- Ti2Lu5LiO12 [P2_1/c]: r2SCANh volume 11.3 Å³/atom
- URhPtGaGe [P4/nmm]: DFT-r2SCAN volume 18.2 Å³/atom
- HgTe [Pa-3]: DFT-PBE volume 33.4 Å³/atom; vs measured: HgTe (F-43m): volume 34.01 Å³/atom (diffraction)
- stannite-type CoCu2SiS4: DFT-PBE volume 17.8 Å³/atom; vs measured: volume 17.87 Å³/atom (diffraction)
- CdS2O7 [P-1]: DFT-r2SCAN volume 14.8 Å³/atom
- CoPd3Sn4 [Pm], no spin: DFT-r2SCAN volume 18.6 Å³/atom
- Os2BaO6 [P-31m]: DFT-r2SCAN volume 15.2 Å³/atom
- ZnNiCr4S8 [F-43m]: DFT-r2SCAN volume 17.5 Å³/atom
- YLu4La3O12 [Pm]: DFT-r2SCAN volume 14.3 Å³/atom
- rorisite (CaClF): rev-vdW-DF2 volume 17.0 Å³/atom; vs measured: volume 17.23 Å³/atom (diffraction)
- BiTi3 [Pm-3n]: DFT-PBE volume 18.7 Å³/atom
- BiAg2LaTe4 [P2/m]: r2SCAN+rVV10 volume 30.1 Å³/atom
- Bi2CaTe2S2 [Pnma]: rev-vdW-DF2 volume 28.6 Å³/atom
- BeLiSb [P6_3mc]: DFT-r2SCAN volume 16.9 Å³/atom; vs measured: volume 16.78 Å³/atom (diffraction)
- antiperovskite TlSc3C: DFT-PBE volume 18.9 Å³/atom
- RhSr2H5 [I4mm]: DFT-r2SCAN volume 13.8 Å³/atom
- orthorhombic InS [Pnnm]: r2SCAN+rVV10 volume 23.7 Å³/atom; vs measured: volume 23.29 Å³/atom (diffraction)
- LiMnP [P4222]: DFT-r2SCAN volume 16.1 Å³/atom
- BaHI [P4/nmm]: DFT-PBE volume 29.5 Å³/atom; vs measured: volume 28.73 Å³/atom (diffraction)
- V2H [Ibam]: DFT-r2SCAN volume 9.6 Å³/atom
- MnSbO3 [C2/c]: DFT-PBE volume 12.9 Å³/atom
- CoMn2AsN [I4/mcm]: DFT-r2SCAN volume 12.5 Å³/atom
- Hf2CrO6 [P4_2/mnm]: DFT-PBE volume 11.8 Å³/atom
- α-Ni2SiO4: r2SCAN+U volume 10.2 Å³/atom; vs measured: volume 10.10 Å³/atom (298 K, diffraction)